First-principles data

| crystal | symmetry | case | method | remark | calculated energy band gap [eV] | experiment |
|---|---|---|---|---|---|---|
| SnHgAg2STe3 | Cm, #8 | - | r2SCAN+rVV10 | doubtful: the gap is so narrow that the bands may be crossed or inverted | 0.1 | - |
| Al2In3P2Sb3 | R3m, #160 | +1.5% equibiaxial strain in (0001) | HSE06 | - | 0.3 | - |
| AlCuSe2 | P4_2/m, #84 | - | HSE06 | - | 3.6 | AlCuSe2 (chalcopyrite, I-42d): band gap 2.7 eV (direct) |
| ZrIr2Zn | P4/mmm | -0.75% biaxial strain in the (110) plane | HSE06 | - | 0.0 | - |
| Tl2AsPF8 | C2, #5 | - | HSE06 | - | 5.1 | - |
| Pb2GeSeTe2 | Imm2, #44 | - | HSE06 | - | 1.0 | - |
| MoO3 | P6_3, #173 | - | LC-ωPBE | - | 9.4 | MoO3 (Pnma): optical gap 3.05 eV (direct edge, optical spectra) |
| CdTe | P4_2/mnm, #136 | - | HSE06 | - | 1.6 | CdTe (F-43m): band gap 1.45 eV (bulk) |
| delafossite CoPdO2 | - | -0.8% equibiaxial strain in (10-10) | OFR2 | - | 0.0 | unstrained CoPdO2 (R-3m): band gap 0 eV (a metal, no gap) |
| ZnCdTe2 | Pmm2, #25 | +2% equibiaxial strain in (001) | HSE06 | - | 1.7 | - |
| Ti3S2O4 | C2/m, #12 | - | LDA | - | 1.1 | - |
| La4O4TeS | Cmmm, #65 | +1.6% equibiaxial strain in (100) | HSE06 | - | 3.2 | - |